Computed values

ZrPt3Si3Ge [Pm], -1% biaxial strain in the (001) plane / vdW-DF-cx / mean density of states in a window of roughly ±0.2 eV centred on EF: 0.459 states/eV per atom
PdNiGeSi [Pm, no. 6] / GGA-PBEsol / mean density of states in a window of roughly ±0.2 eV centred on EF: 0.297 states/eV per atom
ZrTe₂ (zirconium(IV) telluride) [P-3m1, no. 164], biaxially strained by -1% in the (0001) plane / r2SCAN+rVV10 / mean density of states in a window of roughly ±0.2 eV centred on EF: 0.301 states/eV per atom / Fermi velocity averaged over the Fermi surface: 5.583 10⁵ m/s
ordered W₀.₂₅Mo₀.₇₅N [P-3m1, no. 164], -0.75% [0001] uniaxial strain / r²SCAN / mean density of states in a window of roughly ±0.2 eV centred on EF: 0.341 states/eV per atom / strain energy: 1.218 meV per atom / stress along the uniaxial loading direction (positive for tension): -5.096 GPa
MnRuP₂ (manganese ruthenium phosphide) [P2₁/m, no. 11] / rev-vdW-DF2 / mean density of states in a window of roughly ±0.2 eV centred on EF: 0.590 states/eV per atom
Al₃B₅C [Amm2, no. 38] / r2SCAN+D3(BJ) / mean density of states in a window of roughly ±0.2 eV centred on EF: 0.161 states/eV per atom
Pd₄Ge₂Si₃ [Amm2, no. 38] / GGA-PBE / mean density of states in a window of roughly ±0.2 eV centred on EF: 0.358 states/eV per atom
MoCrC2 [P-3m1], on the lattice of MoVC2 / LAK / mean density of states in a window of roughly ±0.2 eV centred on EF: 0.498 states/eV per atom / Fermi velocity averaged over the Fermi surface: 2.688 10⁵ m/s
HfC (hafnium monocarbide) [Fm-3m, no. 225], using the HfN cell parameters / GGA-PBE / mean density of states in a window of roughly ±0.2 eV centred on EF: 0.139 states/eV per atom / arithmetic mean of the Voigt and Reuss shear moduli: 216.4 GPa / VRH-averaged elastic modulus E: 529.0 GPa / elastic tensor component C11: 688.1 GPa / elastic tensor component C12: 132.2 GPa / elastic tensor component C44: 182.9 GPa; vs experimental value: unstrained HfC (B1 NaCl, Fm-3m): C11 = 500 GPa (298 K), C12 = 114 GPa (298 K); unstrained HfC (Fm-3m): shear modulus = 179 GPa (ceramic, 298 K, self-bonded sintered compact), C44 = 180 GPa; unstrained HfC (rock salt, Fm-3m): Young's modulus = 424 GPa
ZrNb₄N₅ (zirconium niobium nitride) [Immm, no. 71] / revPBE / mean density of states in a window of roughly ±0.2 eV centred on EF: 0.363 states/eV per atom
rhombohedral BiFeO3 [R3c], +3% uniaxial strain along [0001], other dimensions held / DFT-LDA (remark: not the ground state) / mean density of states in a window of roughly ±0.2 eV centred on EF: 0.735 states/eV per atom / spin polarization ratio near the Fermi energy: -49.82 % / largest local magnetic moment (spin contribution): 3.559 Bohr magnetons; vs experimental value: BiFeO3 (R3c): ordered moment = 3.9 μB (for Fe, give or take 0.2, including the spin that spreads onto neighbouring oxygen, at 5 K, by inelastic neutron scattering, on a single crystal)
ordered TiS₀.₅Se₁.₅, sheet, -0.75% in-plane uniaxial strain perpendicular to the shortest lattice vector / GFN1-xTB (tight binding) / mean density of states in a window of roughly ±0.2 eV centred on EF: 0.417 states/eV per atom / strain energy: 0.302 meV per atom / uniaxial stress (tension positive): -0.261 N/m